| compound | symmetry | measured | method | result |
|---|---|---|---|---|
| akimotoite (MgSiO3) | R-3 | volume = 8.75 Å³/atom (diffraction) | PBEsol | atomic volume 8.8 Å^3/atom |
| hexagonal Li3P | P63/mmc | - | r2SCAN | electron effective mass m* 0.31 m_0 |